We ran r2SCAN+D3(BJ) on rutile MgF2 (P42/mnm) and found that its volume is 10.6 Å³/atom. Experimentally, it has a volume of 10.73 Å³/atom (diffraction). We ran r2SCAN on NiSbO2 (C2221) (ferromagnetic (100) sheets with alternating magnetization) and found that its volume is 13.6 Å³/atom. When cubic perovskite NbSrO3 (Pm-3m) is calculated with PBEsol, the volume is 13.0 Å³/atom. When NbSrO3 (Pnma) is measured, the volume is 13.07 Å³/atom (diffraction). When ordered Mg0.2Cd0.8S0.6Te0.1Se0.3 (Pm) (pressure: 4 GPa) is calculated with SevenNet-l3i5+D3(BJ) (machine-learned potential), the volume is 24.9 Å³/atom. We ran BLYP+U on HoSb2O4Cl (P4/mmm) and found that its volume is 17.1 Å³/atom. We ran PBEsol on VPbS3 (Cmc21) (ferromagnetic (100) sheets with alternating magnetization) and found that its volume is 22.4 Å³/atom. We ran r2SCAN on Ca6IrO (P-31m) and found that its volume is 32.0 Å³/atom. We ran MACE-MPA-0 (machine-learned potential) on NiCu2Ru5 (R-3m) and found that its volume is 13.1 Å³/atom. When C16H12N8Te2 (P-1) is calculated with HSE06+D3, the volume is 11.5 Å³/atom. We ran PBEsol on ordered K2LiAl0.5Ga0.5P2 (I222) and found that its volume is 22.6 Å³/atom. When Al2SbBi (P-4m2) is calculated with r2SCAN, the volume is 30.8 Å³/atom. We ran SevenNet-0 (machine-learned potential) on KNaCu2C4 (P4/mmm) and found that its volume is 20.6 Å³/atom. When CSi7 (P-4m2) (-1.5% strain applied along the [110] axis) is calculated with r2SCAN, the volume is 17.2 Å³/atom. When TiSb3P (Pm) is calculated with HSE06, the volume is 23.5 Å³/atom. When C6H18Si2Te (C2/c) is calculated with r2SCAN+rVV10, the volume is 10.7 Å³/atom. When PdAu4Ag3 (I4/mmm) (+2.4% biaxial strain in the (001) plane) is calculated with SevenNet-l3i5 (machine-learned potential), the volume is 17.9 Å³/atom. When Zr4SiN5 (R-3m) (pressure: 6 GPa) is calculated with CHGNet 0.3.0 (machine-learned potential), the volume is 11.1 Å³/atom. We ran PBEsol on BaMnAs (P4/nmm) and found that its volume is 25.9 Å³/atom. We ran PET-MAD-S 1.6 (machine-learned potential) on InAu2RhLa4 (R-3m) (pressure: 4.5 GPa) and found that its volume is 24.7 Å³/atom. When Pt7LuCa2P3 (I-4m2) is calculated with SG4, the volume is 17.0 Å³/atom. When NiCoNb2Si4 (Pm) is calculated with r2SCAN, the volume is 13.1 Å³/atom. We ran MACE-MPA-0 (machine-learned potential) on InCoFe (P63/mmc) and found that its volume is 14.5 Å³/atom. When Cu2AgCl4 (P-42m) (pressure: 1 GPa) is calculated with PET-MAD-S 1.6 (machine-learned potential), the volume is 22.7 Å³/atom. We ran PBEsol on TaHf2Cu6As6 (P-31m) and found that its volume is 16.3 Å³/atom.